Calculated properties

At the LDA level, rock-salt OZn in Fm-3m (ε<sub>biax</sub> = +3% in the (001) plane) shows a volume of 9.6 Å³/atom. Experiment gives unstrained OZn (P63mc) a volume of 11.90 Å³/atom (293 K, diffraction).
According to PBEsol, monoclinic C<sub>3</sub>TaTiW in C2 has a volume of 10.3 Å³/atom.
According to PBE, a sheet of HfNI (+2% biaxial strain in its plane) has a min. optical phonon freq. at Γ (imag. as negative) of 60.14 cm^-1.
At the PBE level, orthorhombic CO<sub>4</sub>Si in C222<sub>1</sub> shows an electron band mass of 0.57 m_e.
At the PET-OMat-S (machine-learned potential) level, orthorhombic La<sub>2</sub>ScTi in Pmm2 shows a volume of 27.9 Å³/atom.
According to PBEsol, tetragonal MoO<sub>5</sub>W in I4mm has a calculated density of 4.847 g/cm3, an average nearest-neighbour interatomic distance of 1.869 Å, a unit-cell parameter a of 5.226 Å, a lattice parameter c of 9.025 Å and a mean distance between the molybdenum site and the 5 closest atoms of 1.888 Å.
At the PBE level, hexagonal N<sub>3</sub>NbTiV in P-6m2 (P-6m2 atomic arrangement with 0% mixed pairs) shows a theoretical band gap E<sub>g</sub> of 0.00 eV.
According to PBE, rhombohedral Al<sub>5</sub>As<sub>2</sub>P<sub>3</sub> in R3m has a theoretical E<sub>g</sub>^dir of 2.098 eV.
According to PET-OMat-S (machine-learned potential), 21R-CSi (ε<sub>biax</sub> = +1.2% in the (0001) plane) has a volume of 10.7 Å³/atom. Measurements on unstrained CSi (P3m1) find a volume of 10.33 Å³/atom (diffraction).
According to GW (G0W0 from PBE), wurtzite AsGa in P6<sub>3</sub>mc has a theoretical band gap E<sub>g</sub> of 1.38 eV. In the lab, AsGa (cubic, F-43m) shows a band gap of 1.4 eV (298 K).
According to PET-OMAD-S+D3(BJ) (machine-learned potential), orthorhombic N<sub>2</sub>OSi<sub>2</sub> in Cmc2<sub>1</sub> (-0.5% [001] uniaxial strain) has a volume of 11.7 Å³/atom. In experiments on unstrained N2OSi2 (Cmc21), the volume is 11.70 Å³/atom (diffraction).
At the PBEsol level, orthorhombic AsGaInSb in Pmm2 (ε<sub>biax</sub> = +1.5% in the (001) plane) (remark: doubtful: the k-mesh, or the interpolation on it, may be too coarse) shows a min. optical phonon freq. at Γ (imag. as negative) of 48.19 cm^-1.